First-principles data

PBEsol run on SnPb2C3 in Imm2, orthorhombic (remark: without LO-TO splitting) finished: highest-frequency Γ mode without LO–TO splitting = 603 cm⁻¹
SevenNet-0 (machine-learned potential) run on Co2Pd3Ni3Ge8 in Pm, monoclinic, -0.8% isotropic strain within the (100) plane finished: volume = 14.5 A^3/atom
Stillinger-Weber (force field) run on Zn2SeTe in P-4m2, tetragonal finished: volume = 25.6 A^3/atom
HSE06@PBE run on Mg4CdZnO6 in P2/m, monoclinic finished: computed minimum direct band gap = 4.218 eV
r2SCAN run on HfTiO4 in Pmmm, +2.25% shear strain between [100] and [001] finished: computed band gap = 2.30 eV; vs lab value: HfTiO4 (orthorhombic, Pbcn): optical gap = 3.42 eV (nanostructure, nanocrystalline sputtered film, allowed indirect transition, optical transmission)
HSE06@PBE run on RbAsF6 in R-3, rhombohedral, -1.6% [0001] uniaxial strain finished: computed band gap = 7.55 eV
PBE run on Mo6PtAl in Pm-3, cubic (remark: doubtful: it includes the strain energy of another functional's geometry) finished: formation enthalpy = -0.18 eV/atom
PET-OMat-S (machine-learned potential) run on Au3Cu in Pm-3m, cubic, +1.5% (001) biaxial strain, out-of-plane dimension fixed finished: E_strain = 6.256 meV atom⁻¹, average in-plane normal stress (+ tensile, − compressive) = 3.929 GPa
PBE run on TiAl in P-6m2, hexagonal finished: density ρ = 3.717 g cm⁻³, average nearest-neighbor distance ⟨dNN⟩ = 2.855 angstrom, a = 2.886 angstrom, c-axis lattice parameter = 4.635 angstrom, d_min(Al–any atom) = 2.855 angstrom; vs lab value: TiAl (P4/mmm): density = 3.91 g/cm³
HSE06@PBE run on GeBi4Te7 in P-3m1 finished: computed minimum direct band gap = 0.677 eV; vs lab value: band gap = 0.17 eV (layered, alternating Bi2Te3 quintuple and GeBi2Te4 septuple layers, PbBi4Te7 type, single crystal, 23 K, ARPES)
PBE run on Na2PtH4 in I4/mmm, tetragonal finished: average electron effective mass = 0.51 m0
PBE run on Ni4N in P-43m finished: formation enthalpy = 0.20 eV/atom